Calculated properties

ordered In₀.₂Al₀.₈P (R3m) | HSEsol | calculated lowest direct bandgap: 2.811 eV | orientationally averaged effective hole mass (harmonic average): 0.365 mₑ
SnO (Pca2₁) | TASK | calculated lowest direct bandgap: 3.081 eV; vs experimental value: SnO (P4/nmm): smallest direct gap = 2.27 eV
Al4GaSb4As (Imm2) | GW (G0W0 from r2SCAN) | calculated lowest direct bandgap: 1.477 eV
ordered Zn₁.₅Cd₀.₅OS (C2), +3% biaxial strain in (001), no Poisson relaxation | HSE03 | calculated lowest direct bandgap: 1.715 eV | ΔE vs. the undeformed cell: 18.24 meV/atom | average in-plane stress (tensile positive): 5.536 GPa
Sr₂GeO₄ (Ama2), -1% biaxial strain parallel to (010) | HSE | calculated lowest direct bandgap: 4.946 eV
ScSI (R3̄m) | DD-RSH-CAM | calculated lowest direct bandgap: 3.409 eV
α-N (Pa3̄) | B1WC | calculated lowest direct bandgap: 9.303 eV; vs experimental value: N2 (Pa-3): optical gap = 8.5 eV (film, 6 K, VUV absorption)
wurtzite BeO (P6₃mc), -1% [11̄00] uniaxial strain | HISS | calculated lowest direct bandgap: 10.92 eV; vs experimental value: unstrained BeO (wurtzite, P63mc): band gap = 10.6 eV
Te₂As₂S (R3̄m), 2 GPa | ωB97X | calculated lowest direct bandgap: 4.985 eV
ordered KMg₀.₅Cd₀.₅As (P4̄m2) | PBEsol+D3(BJ) | calculated lowest direct bandgap: 0.817 eV
CaZrN₂ (R3̄m), 12 GPa | LDA | calculated lowest direct bandgap: 0.871 eV
BaO (F-43m) | LAK | calculated lowest direct bandgap: 3.710 eV; vs experimental value: BaO (NaCl type, Fm-3m): smallest direct gap = 3.98 eV (single crystal, 2 K, direct gap at X point)
AlBN₂ (Pmc2₁) | r2SCANh | calculated lowest direct bandgap: 6.013 eV
LiAg₃ZrSe₄ (P4̄3m) | DD-r2SCANH | calculated lowest direct bandgap: 3.051 eV
H₄GeNCl₃ (R3), 0.5 GPa | evGW@r2SCAN | calculated lowest direct bandgap: 5.055 eV
CaZrHf₂O₇ (C2) | SOGGA | calculated lowest direct bandgap: 4.612 eV